- Bi<sub>4</sub>Mg<sub>2</sub>SrBa<sub>2</sub> (C2/m, monoclinic): DFT (r2SCAN) mean distance between the Bi site and its first-shell neighbors 2.989 Å
- SnSSe (I212121): PET-MAD-S 1.6 (machine-learned potential) volume 30.0 Å³/atom
- SnPtPd<sub>2</sub> (P4/mmm, tetragonal), -4.5% biaxial strain in the (001) plane: DFT-PBEsol (remark: without LO-TO splitting) ω<sub>max</sub>(Γ) 239 cm⁻¹
- LaYRu2Ge2Si4 (Amm2): DFT-PBEsol volume 17.8 Å³/atom
- CdThNAs (R-3m, rhombohedral), +1.5% uniaxial strain along [11-20]: r²SCAN+rVV10 volume 20.8 Å³/atom
- Na2AgAuF8 (Fmmm): DFT (r2SCAN) reciprocal of the direction-averaged inverse hole effective mass 2.580 m₀, maximum phonon frequency at Γ (simulation cell) 579.3 cm⁻¹, ΔH<sub>mix</sub> relative to NaAgF<sub>4</sub> (I4/mcm) and NaAuF<sub>4</sub> (I4/mcm) 0.991 meV/atom
- delafossite CuScO<sub>2</sub> (R-3m, rhombohedral), -1.2% uniaxial strain along [0001]: DFT (r2SCAN) calculated electronic band gap 2.53 eV [observed: unstrained CuScO2 (3-layer polytype, R-3m): optical gap = 3.88 eV (powder, UV-vis absorption spectra)]
- NbNaK<sub>2</sub>Se<sub>4</sub> (I-42m, tetragonal): SevenNet-0 (machine-learned potential) (remark: without LO-TO splitting) ω<sub>max</sub>(Γ) 289 cm⁻¹
- SnPbCl2I2 (P-1): r²SCAN+rVV10 ρ<sub>calc</sub> 5.157 g/cc, average nearest-neighbor distance 2.855 Å, length of lattice vector a 6.279 Å, b 8.899 Å, unit cell dimension c 9.260 Å, mean interatomic distance between lead and its 7 nearest neighbouring atoms 3.189 Å
- InAl3Sb4 (I-42m), +2% biaxial strain in the (100) plane, other dimensions held: DFT-PBEsol calculated electronic band gap 0.66 eV
- AuCd-type IrMo, -3% uniaxial strain along [001]: DFT (r2SCAN) volume 14.5 Å³/atom [observed: unstrained IrMo (Pmma): volume = 14.64 Å³/atom (diffraction)]
- PbGe<sub>3</sub> (R-3m, rhombohedral), on the lattice of SnGe3: hybrid DFT (HSE06) calculated electronic band gap 0.00 eV